Calculated properties

VTl₂RbCl₆ [#148]
functional: r2SCAN+U+rVV10
net magnetic moment μ: 0.20 μB per atom

β-plutonium sesquioxide
functional: r²SCAN
net magnetic moment μ: 2.00 μB per atom

US₄I [#2]
functional: r2SCAN+rVV10
net magnetic moment μ: 0.17 μB per atom

Np₂PH₂Se [#164]
functional: r²SCAN
net magnetic moment μ: 1.17 μB per atom

RhGeRuO₆ [#102]
functional: r²SCAN
net magnetic moment μ: 0.11 μB per atom

Mn₂YBaO₅ [#123]
functional: r2SCAN+U
net magnetic moment μ: 0.00 μB per atom
experiment: Mn2YBaO5 (P4/nmm): saturation moment per atom = 0.1056 μB (powder, magnetization)

VSrF₅ [#15]
functional: r2SCAN+U
net magnetic moment μ: 0.00 μB per atom

Ni₄U₃Si₄ [#71]
functional: r²SCAN
net magnetic moment μ: 0.00 μB per atom